AgAl (space group P4/nmm) by PET-OMAD-S (machine-learned potential) → volume per atom 16 Å^3/atom; vs expt.: AgAl (R-3m): volume = 17.18 Å³/atom (diffraction)
Fe2TmGe2 (space group I4/mmm) by DFT-PBE (remark: doubtful: the run may have ended in a false, metastable or unconverged electronic or spin state) → formation enthalpy -0.4 eV per atom
Bi2Te2Se, sheet, two layers, turned 180°, Te over Te by PBE+D3(BJ) → a-axis lattice constant 4.260 Å, mean NN distance 3.047 Å, thickness between the outermost atoms 18.30 Å, center-to-center interlayer distance 11.03 Å
Zr2GeSiO8 (space group Pm) by DFT-PBE → calculated electronic band gap 2.4 eV
MnCuKS2 (space group I-4m2) by optB86b-vdW+U → calculated electronic band gap 1.5 eV
HfTaN2 (space group P-6m2) by DFT-PBE → volume per atom 11 Å^3/atom
HfZr2MoC2N2 (space group Pm), 2 + 2 superlattice by MACE-MPA-0 (machine-learned potential) → Hill-averaged shear modulus GH 109.2 GPa, VRH Young's modulus 284.1 GPa, Poisson's ratio (Hill) 0.300, polycrystalline P-wave velocity 6.686 km s⁻¹, polycrystalline shear wave velocity 3.571 km s⁻¹, elastic Debye temperature θD 514.0 K
GaCBr, 2D slab, two layers, parallel, Br over C by PBE+D3(BJ) → a-axis lattice constant 3.410 Å, mean NN distance 2.073 Å, thickness between the outermost atoms 17.12 Å, center-to-center interlayer distance 10.19 Å
CuPtRuTi (space group Pmmm) by SevenNet-l3i5 (machine-learned potential) (remark: doubtful: it relaxed to a cell whose proportions differ from the given one's by over 8%) → elastic Debye temperature θD 303.2 K
GaScS3, 2D slab, two layers, turned 180°, S over a deeper S by DFT (LDA) → interlayer binding energy of the bilayer 0.247 J m-2
Cs2CdPbCl6 (space group Fm-3m) by PBE0@PBE → calculated electronic band gap 4.1 eV
PdNiPt2Ge4 (space group Pm), 2 + 2 superlattice by DFT-PBEsol → calculated electronic band gap 0.0 eV
BiScSe2Te, 2D slab, two layers, turned 180°, Te over Bi by DFT (LDA) (remark: doubtful: the gap is so narrow that the bands may be crossed or inverted) → calculated electronic band gap 0.1 eV
Sn2SSe (space group Pmn21) by HSE06@PBE → calculated electronic band gap 1.2 eV
Mg3P2 (space group P-3m1) by MACE-MPA-0 (machine-learned potential) → formation enthalpy -0.6 eV per atom; vs expt.: Mg3P2 (cubic, Ia-3): formation enthalpy = -466 kJ/mol
TaS2, sheet, two layers, turned 180°, S over a hollow by PBE+D3(BJ) → density of states N(E) averaged over approximately EF ± 0.2 eV 0.738 states/eV per atom, interlayer binding energy of the bilayer 0.539 J m-2
chalcopyrite CuGaS2 (space group I-42d) by PET-OMAD-S (machine-learned potential) → formation enthalpy -0.6 eV per atom
ZrTiSiGe (space group Pm) by PET-MAD-S 1.6 (machine-learned potential) → elastic Debye temperature θD 473.2 K
Ge4SSeTe2 (space group Pm) by rev-vdW-DF2 (remark: doubtful: the gap is so narrow that the bands may be inverted) → hole eff. mass (directional harmonic avg.) 0.211 m_e
TaNbSb4 (space group P2/m), 1 + 1 superlattice by DFT-PBE → density of states N(E) averaged over approximately EF ± 0.4 eV 0.225 states/eV per atom
PtSe2, 2D slab, two layers, parallel, Se over a deeper Se by DFT-HSE06 → conduction band minimum below the vacuum level 4.6 eV
Al2PBr (space group Pmn21) by DFT-PBEsol → D_calc 2.560 g/cm3, mean NN distance 2.367 Å, a-axis lattice constant 3.827 Å, cell length b 5.862 Å, unit cell dimension c 9.530 Å, mean nearest-neighbour (NN) distance of aluminum for a coordination number of 4 2.490 Å
SnRbBr3 (space group Pm-3m) by PBE+D3(BJ) → volume per atom 38 Å^3/atom
GaInSSe, 2D slab, two layers, parallel, Se over a hollow by HSE06@PBE (remark: doubtful) → ionisation energy 6.3 eV
NaBaLi4Si2 (space group P21/m), 2 + 2 superlattice by DFT-PBE (remark: doubtful) → density of states N(E) averaged over approximately EF ± 0.4 eV 0.431 states/eV per atom
Nb2Ti2ZrHfN6 (space group P3m1), 1 + 1 superlattice by AM05 → density of states N(E) averaged over approximately EF ± 0.4 eV 0.390 states/eV per atom
cubic perovskite TaAgO3 by DFT-PBEsol → formation enthalpy -2.0 eV per atom
SnPdCuAg (space group Pmn21) by AM05 → density of states N(E) averaged over approximately EF ± 0.4 eV 0.356 states/eV per atom
In2TeSe, 2D slab, two layers, turned 180°, Se over In by DFT-PBE → calculated Eg (direct) 0.891 eV
SiGeO4 (space group F-43m) by DFT (LDA) → formation enthalpy -2.2 eV per atom
AlGaSb2 (space group P3m1), 1 + 1 superlattice by DFT-PBEsol → volume per atom 29 Å^3/atom
WTaCN (space group P3m1), 2 + 2 superlattice by DFT (LDA) → volume per atom 12 Å^3/atom